DFT results

La2Si2O7 in P21/m was studied in r²SCAN+D3(BJ)-ATM, where its directionally averaged hole effective mass (harmonic mean) equals 1.827 m₀. Within SevenNet-l3i5 (machine-learned potential), Mg4 O8 Si1 Zr1 in C2/m, #12 is found to have a frequency of the lowest Γ-point optical mode (negative values denote imaginary frequencies) of 108.9 1/cm. Within PBE, L10 MnGa (P = 9 GPa) is found to have a magnetization M of 1.20 μB/atom. Within r2SCAN, Ba2ZrSnO6 in P4/mmm is found to have an electron band mass of 0.39 m₀. zincblende GaP was studied in PBE+D3(BJ) (remark: without LO-TO splitting), where its highest Γ-point phonon frequency equals 360 1/cm. Measurements on it find a highest zone-centre phonon of 364.8 cm⁻¹ (far-infrared ellipsometry). Within revPBE, ordered Sn₀.₂₅Si₀.₇₅ in P-4m2, #115 (under uniaxial strain of +1.5% in the [110] direction) is found to have an energy difference ΔE with respect to the unstrained lattice of 1.537 meV/atom and a uniaxial stress (tension positive) of 1.367 GPa. Within PET-MAD-S 1.6 (machine-learned potential), BaW6O18 in P6mm (-3% biaxial strain in the (0001) plane) is found to have an energy difference ΔE with respect to the unstrained lattice of 36.92 meV/atom and an average in-plane normal stress (+ tensile, − compressive) of -14.36 GPa. Within PBE, ordered Ge₀.₇₅Si₀.₂₅ in P-3m1, #164 (under uniaxial strain of +0.8% in the [0001] direction) is found to have a lattice parameter along the a axis of 4.008 Å, a unit-cell parameter c of 13.28 Å, a crystal density of 4.423 g/cm3, an average distance from each atom to its closest neighbor of 2.458 Å, a shortest Ge–X distance (X in the first shell) of 2.450 Å and a distance from Ge to its farthest first-shell neighbor of 2.508 Å. Within PBE+D3(BJ), Br2 Cu1 in C2/m, #12 (+1.6% (001) biaxial strain, out-of-plane dimension fixed) is found to have an average DOS within approximately ±0.2 eV of the Fermi level of 0.694 states/eV per atom, an average Fermi velocity of 3.385 10⁵ m/s, an energy difference ΔE with respect to the unstrained lattice of 2.576 meV/atom and an average in-plane normal stress (+ tensile, − compressive) of 1.066 GPa. Within PBE, Al4 Sr1 in I4/mmm, #139 (under uniaxial strain of +3% in the [001] direction) is found to have a frequency of the lowest Γ-point optical mode (negative values denote imaginary frequencies) of 75.56 1/cm. Bi1 Cu1 F4 in R-3m, #166 was studied in SevenNet-0 (machine-learned potential), where its elastic constant C11 equals 35.78 GPa, its elastic constant C12 equals 131.8 GPa, its elastic constant C13 equals 35.82 GPa, its elastic constant C33 equals 60.99 GPa and its elastic constant C44 equals -39.84 GPa. Within r2SCAN, Br1 I2 Pb1 Rb1 in Pmmm, #47 (P = 6 GPa) is found to have a lattice parameter along the a axis of 3.992 Å, a unit-cell edge length b of 5.512 Å, a unit-cell parameter c of 8.151 Å, a crystal density of 5.800 g/cm3, an average distance from each atom to its closest neighbor of 3.104 Å and a shortest Pb–X distance (X in the first shell) of 2.756 Å. Ge7 Pb1 in P3m1, #156 was studied in r2SCAN, where its average DOS within approximately ±0.2 eV of the Fermi level equals 0.122 states/eV per atom. ordered Si₀.₅Ge₀.₅ in Cc, #9 was studied in PBEsol, where its theoretical energy gap equals 0.43 eV. In the lab, Si0.5Ge0.5 (alloy, amorphous) shows an optical gap of 1.45 eV (film, hydrogenated a-Si,Ge:H, about 50 at.% Ge, glow discharge, Tauc plot). Within MACE-MPA-0 (machine-learned potential), Hf1 Nb1 O6 Pb2 in P4mm, #99 is found to have a volume per atom of 14.5 Å^3/atom. Within PBEsol, an ultrathin sheet of Ge1 S1 Se1 (biaxial in-plane strain ε = +3%) (remark: without LO-TO splitting) is found to have a highest Γ-point phonon frequency of 356 1/cm.